First-principles data

DFT (LDA) gives HfSiO4 (hafnium(IV) silicate) (Cmmm) an atomic volume of 10 A^3/atom. Experimentally, HfSiO4 (I41/amd) has a volume of 10.73 Å³/atom (diffraction). vdW-DF-cx predicts that MgZnO2 (P4/mmm) (uniaxial strain ∥ [110]: -2.4%) has an atomic volume of 10 A^3/atom. DFT-PBEsol predicts that MgNiZn (Imma) (uniaxial strain ∥ [100]: -1.5%) has an atomic volume of 14 A^3/atom. DFT-PBE gives Au2GaAl3 (Pmmm) (at 9 GPa) an atomic volume of 18 A^3/atom. DFT-PBE predicts that LT-TiPtGe has an atomic volume of 18 A^3/atom. r²SCAN+rVV10 gives S (P3121) an atomic volume of 25 A^3/atom. As measured, S (Fddd) has a volume of 25.76 Å³/atom (298 K, diffraction). DFT-PBE predicts that YGaN2 (R-3m) has an atomic volume of 12 A^3/atom. WC predicts that Ni2AsBr (P-6m2) has an atomic volume of 15 A^3/atom.